{"formula": "ScLaBiAlO6", "sg": "R3", "xc": "BLYP", "remark": "doubtful: it includes the strain energy of another functional's geometry", "formation energy [eV per atom]": -2.88}
{"formula": "CaNS3", "sg": "R-3", "xc": "r²SCAN", "remark": "doubtful: it includes the strain energy of another functional's geometry", "formation energy [eV per atom]": -0.46}
{"formula": "Rb2Hf2O5", "sg": "P4/mmm", "xc": "GGA-PBEsol", "remark": "doubtful: it includes the strain energy of another functional's geometry", "formation energy [eV per atom]": -2.75}
{"formula": "V2Sn2S7Se", "sg": "Cm", "case": "FM", "xc": "revPBE", "remark": "doubtful: it includes the strain energy of another functional's geometry", "formation energy [eV per atom]": -0.47}
{"formula": "NaLiAu2Te2", "sg": "P-3m1", "xc": "PET-OMat-S (machine-learned potential)", "formation energy [eV per atom]": -0.50}
{"formula": "CdSnS2", "sg": "P4mm", "xc": "rev-vdW-DF2", "formation energy [eV per atom]": -0.37}
{"formula": "TiMo2CN2", "sg": "P-3m1", "xc": "vdW-DF-cx", "remark": "doubtful: it includes the strain energy of another functional's geometry", "formation energy [eV per atom]": -0.91}
{"formula": "CdCaH2F2", "sg": "Cmmm", "xc": "vdW-DF-C09", "remark": "doubtful: it includes the strain energy of another functional's geometry", "formation energy [eV per atom]": -1.75}
{"formula": "Li4CaN2", "sg": "I41/amd", "xc": "GGA-PBE", "remark": "doubtful: it includes the strain energy of another functional's geometry", "formation energy [eV per atom]": -0.52}
{"formula": "BaPb3", "sg": "Pm-3m", "xc": "LDA", "formation energy [eV per atom]": -0.44, "experiment": "BaPb3 (R-3m): formation enthalpy -42 kcal/mol (298 K)"}
{"formula": "Mg4SnSe4Te", "sg": "R3m", "xc": "MACE-MPA-0 (machine-learned potential)", "remark": "doubtful: it includes the strain energy of another functional's geometry", "formation energy [eV per atom]": -0.99}
{"formula": "tantalum arsenide", "sg": "P63/mmc", "xc": "MACE-MPA-0 (machine-learned potential)", "formation energy [eV per atom]": -0.46}
{"formula": "Mg2Zn3O5", "sg": "Cm", "xc": "AM05", "remark": "doubtful: it includes the strain energy of another functional's geometry", "formation energy [eV per atom]": -1.91}
{"formula": "Sc5Al3N8", "sg": "P2/m", "case": "ordered, space group Pm, 54% unlike pairs", "xc": "PBE+D2", "remark": "doubtful: it includes the strain energy of another functional's geometry", "formation energy [eV per atom]": -1.65}
{"formula": "Ga4Al2P3N3", "sg": "Pm", "xc": "GGA-PBEsol", "formation energy [eV per atom]": -0.45}
{"formula": "VGeSi", "sg": "I4mm", "xc": "GGA-PBE", "formation energy [eV per atom]": -0.24}
{"formula": "YScPb", "sg": "I4/mmm", "xc": "PET-OMat-S (machine-learned potential)", "formation energy [eV per atom]": -0.48}
{"formula": "NbMo", "sg": "Pm-3m", "xc": "LDA", "formation energy [eV per atom]": -0.13}
{"formula": "γ-silicon nitride", "sg": "Fd-3m", "xc": "LDA", "remark": "doubtful: it includes the strain energy of another functional's geometry", "formation energy [eV per atom]": -1.41, "experiment": "formation enthalpy -776 kJ/mol (powder, oxide melt drop solution calorimetry)"}
{"formula": "WRe", "sg": "Cmmm", "xc": "LDA", "remark": "doubtful: it includes the strain energy of another functional's geometry", "formation energy [eV per atom]": 0.17}
{"formula": "VCoSi", "sg": "F-43m", "xc": "vdW-DF2", "remark": "doubtful: it includes the strain energy of another functional's geometry", "formation energy [eV per atom]": -0.38}
{"formula": "ScNb2", "sg": "P63/mmc", "xc": "GGA-PBE", "remark": "doubtful: it includes the strain energy of another functional's geometry", "formation energy [eV per atom]": 0.27}
{"formula": "GeSc4Te7", "sg": "P-3m1", "xc": "MACE-MPA-0 (machine-learned potential)", "remark": "doubtful: it includes the strain energy of another functional's geometry", "formation energy [eV per atom]": -0.97}
{"formula": "LuGa2AlO6", "sg": "R3", "case": "ordered, space group R3, 54% unlike pairs", "xc": "SevenNet-l3i5 (machine-learned potential)", "formation energy [eV per atom]": -2.53}